rhombohedral NaInO2 [R-3m] (+1% [11-20] uniaxial strain) was studied in DFT-PBEsol, where its cell length c equals 16.35 Å, its density equals 5.632 g cm⁻³, its average nearest-neighbour interatomic distance equals 2.260 Å, its shortest In–X distance (X in the first shell) equals 2.204 Å, its maximum distance from In to its first-shell neighbors equals 2.218 Å and its mean lateral strain ε_lat equals -0.255 %. As measured, unstrained NaInO2 (α-NaFeO2 type, R-3m) has c = 16.39 Å (single crystal, X-ray diffraction).

Within DFT-PBEsol, tetragonal RbCuMnS2 [I-4m2] ((100)-plane biaxial strain: -1%) is found to have a cell length c of 13.29 Å, a density of 4.479 g cm⁻³, an average nearest-neighbour interatomic distance of 2.553 Å, a shortest Cu–X distance (X in the first shell) of 2.346 Å, a maximum distance from Cu to its first-shell neighbors of 2.357 Å and a relative change in the (100) interplanar spacing of 0.482 %.

Within DFT-PBEsol, rhombohedral ordered Si0.5Ge0.5 [R-3m] ((11-20)-plane biaxial strain: -1.5%) is found to have a cell length c of 18.89 Å, a density of 4.022 g cm⁻³, an average nearest-neighbour interatomic distance of 2.348 Å, a shortest Si–X distance (X in the first shell) of 2.322 Å, a maximum distance from Si to its first-shell neighbors of 2.389 Å and a relative change in the (11-20) interplanar spacing of 0.780 %.

Within rev-vdW-DF2, orthorhombic PdSeS [Pca2_1] (remark: doubtful) is found to have a cell length c of 7.436 Å.

Within DFT-PBEsol, tetragonal PtNiSi [I-4m2] (remark: doubtful) is found to have a cell length c of 5.473 Å.

Within DFT-PBE, rhombohedral LiSbO3 [R-3] ((11-20)-plane biaxial strain: -3%) is found to have a cell length c of 14.34 Å, a density of 5.176 g cm⁻³, an average nearest-neighbour interatomic distance of 1.999 Å, a shortest O–X distance (X in the first shell) of 1.984 Å, a maximum distance from O to its first-shell neighbors of 2.091 Å and a relative change in the (11-20) interplanar spacing of 1.600 %. In experiments on unstrained LiSbO3 (R-3), c = 14.57 Å (powder).

Within DFT-PBEsol, tetragonal Ti2Ag [I4/mmm] (P = 1.5 GPa) (remark: doubtful) is found to have a cell length c of 11.85 Å. Measurements on Ti2Ag (MoSi2 type (C11b), I4/mmm) at ambient pressure find c = 11.82 Å.

β-Si3N4 [P6_3/m] ((10-10)-plane biaxial strain: +1%) was studied in DFT-PBEsol, where its cell length c equals 2.948 Å, its density equals 3.113 g cm⁻³, its average nearest-neighbour interatomic distance equals 1.746 Å, its shortest Si–X distance (X in the first shell) equals 1.740 Å, its maximum distance from Si to its first-shell neighbors equals 1.757 Å and its relative change in the (10-10) interplanar spacing equals -0.759 %. When unstrained Si3N4 (P63/m) is measured, the density is 3.2 g/cm³ (ceramic, hot-pressed, >95% Si3N4). When unstrained Si3N4 (β (hP14), P63/m) is measured, a = 7.608, c = 2.911 Å.

Within DFT-PBE, rhombohedral In4GaAl2P7 [R3m] (+1.5% [11-20] uniaxial strain) is found to have a cell length c of 69.86 Å, a density of 3.929 g cm⁻³, an average nearest-neighbour interatomic distance of 2.458 Å, a shortest P–X distance (X in the first shell) of 2.370 Å, a maximum distance from P to its first-shell neighbors of 2.585 Å and a mean lateral strain ε_lat of -0.380 %.

Within DFT (r2SCAN), hexagonal ZrBeSi [P6_3/mmc] ((10-10)-plane biaxial strain: -0.75%) is found to have a cell length c of 7.195 Å, a density of 4.943 g cm⁻³, an average nearest-neighbour interatomic distance of 2.362 Å, a shortest Zr–X distance (X in the first shell) of 2.793 Å, a maximum distance from Zr to its first-shell neighbors of 2.817 Å and a relative change in the (10-10) interplanar spacing of 0.380 %. When unstrained ZrBeSi (filled NiAs type, P63/mmc) is measured, a = 3.71, c = 7.19 Å (X-ray diffraction) and the density is 4.95 g/cm³ (X-ray diffraction).

Within DFT-PBE, hexagonal Zr4ZnGeC2 [P-6m2] (-1.2% [11-20] uniaxial strain) is found to have a cell length c of 14.14 Å, a density of 6.493 g cm⁻³, an average nearest-neighbour interatomic distance of 2.459 Å, a shortest C–X distance (X in the first shell) of 2.290 Å, a maximum distance from C to its first-shell neighbors of 2.315 Å and a mean lateral strain ε_lat of 0.344 %.

rhombohedral Bi2FeAlO6 [R3] ((11-20)-plane biaxial strain: +0.8%) was studied in DFT-PBE, where its cell length c equals 13.99 Å, its density equals 7.951 g cm⁻³, its average nearest-neighbour interatomic distance equals 2.005 Å, its shortest Fe–X distance (X in the first shell) equals 1.964 Å, its maximum distance from Fe to its first-shell neighbors equals 2.232 Å and its relative change in the (11-20) interplanar spacing equals -0.526 %.